{"compound": "platinum monosilicide", "space_group": "No. 194", "observed": "PtSi (Pnma): volume = 14.95 Å³/atom (diffraction)", "method": "DFT-r2SCAN", "volume [Å³ per atom]": 16}
{"compound": "ThCr2Si2-type LaCo2P2", "space_group": "I4/mmm", "method": "DFT-r2SCAN", "volume [Å³ per atom]": 16}
{"compound": "corderoite (Cl₂Hg₃S₂)", "observed": "volume = 25.52 Å³/atom (diffraction)", "method": "r2SCAN+rVV10", "volume [Å³ per atom]": 26}
{"compound": "Ni12GaTe20Cl3", "space_group": "P-3m1", "method": "vdW-DF-cx", "volume [Å³ per atom]": 24}
{"compound": "As₁₆Co₇CuO₄₈", "space_group": "No. 12", "method": "DFT-HSE06", "volume [Å³ per atom]": 10}
{"compound": "Ba2Sr3O(O2)4", "space_group": "P1", "method": "DFT-r2SCAN", "volume [Å³ per atom]": 16}
{"compound": "Ag₁₅InS₁₆Se₈Sn₇Tc", "space_group": "No. 1", "method": "DFT-r2SCAN", "volume [Å³ per atom]": 26}
{"compound": "Pt₄W", "space_group": "No. 87", "method": "DFT-r2SCAN", "volume [Å³ per atom]": 15}
{"compound": "Hf₅Si₃", "space_group": "No. 193", "method": "DFT-r2SCAN", "volume [Å³ per atom]": 18}
{"compound": "CuZn32Te32", "space_group": "R3m", "method": "DFT-r2SCAN", "volume [Å³ per atom]": 28}
{"compound": "Cu2BeSiTe4", "space_group": "I-4", "method": "DFT-HSE06", "volume [Å³ per atom]": 25}
{"compound": "1T-NbTe2", "space_group": "P-3m1", "observed": "NbTe2 (C2/m): volume = 26.20 Å³/atom (diffraction)", "method": "r2SCAN+rVV10", "volume [Å³ per atom]": 27}
{"compound": "GeTe₁₅Zr₉", "space_group": "No. 156", "method": "DFT-r2SCAN", "volume [Å³ per atom]": 31}
{"compound": "AuBa₂₄In₁₆P₃₁", "space_group": "No. 1", "method": "HSEsol", "volume [Å³ per atom]": 29}
{"compound": "Al₆MgNaTe₁₀", "space_group": "No. 1", "method": "r2SCAN+rVV10", "volume [Å³ per atom]": 32}
{"compound": "AuInO₂", "space_group": "No. 63", "method": "DFT-r2SCAN", "volume [Å³ per atom]": 15}
{"compound": "sodium indate", "space_group": "No. 166", "method": "r2SCAN+rVV10", "volume [Å³ per atom]": 12}
{"compound": "In₂Se₄Si", "space_group": "No. 23", "method": "r2SCAN+rVV10", "volume [Å³ per atom]": 29}
{"compound": "ScTe₂", "space_group": "No. 164", "method": "rVV10", "volume [Å³ per atom]": 31}
{"compound": "CuNi₂ScTe₈", "space_group": "No. 164", "method": "r2SCAN+rVV10", "volume [Å³ per atom]": 24}
{"compound": "4H-carborundum", "space_group": "No. 186", "observed": "SiC (R3m): volume = 10.36 Å³/atom (diffraction)", "method": "r2SCAN+rVV10", "volume [Å³ per atom]": 10}
{"compound": "Cs₂Sb₂Si", "space_group": "No. 72", "method": "r2SCANh", "volume [Å³ per atom]": 43}
{"compound": "PbO", "space_group": "I41/a", "observed": "PbO (P4/nmm): volume = 19.64 Å³/atom (2 K, diffraction)", "method": "DFT-HSE06", "volume [Å³ per atom]": 26}
{"compound": "AuC₂Nb₂STa", "space_group": "No. 187", "method": "DFT-r2SCAN", "volume [Å³ per atom]": 14}
{"compound": "Nd₅Pt₃", "space_group": "No. 193", "method": "DFT-r2SCAN", "volume [Å³ per atom]": 26}
{"compound": "Mg₄N₄OU", "space_group": "No. 87", "method": "DFT-r2SCAN", "volume [Å³ per atom]": 11}
{"compound": "In7Ga5O18", "space_group": "P-62m", "method": "DFT-r2SCAN", "volume [Å³ per atom]": 12}
{"compound": "ε-indium(II) selenide", "method": "rev-vdW-DF2", "volume [Å³ per atom]": 30}
{"compound": "Al4GeP3", "space_group": "P-43m", "method": "DFT-r2SCAN", "volume [Å³ per atom]": 21}
{"compound": "BO₄V", "space_group": "No. 82", "method": "r2SCAN+U", "volume [Å³ per atom]": 14}
{"compound": "Cs2FeO4", "space_group": "Pnma", "method": "r2SCAN+U", "volume [Å³ per atom]": 21}
{"compound": "As₂CsRh₄Zn₂", "space_group": "No. 123", "method": "r2SCAN+rVV10", "volume [Å³ per atom]": 19}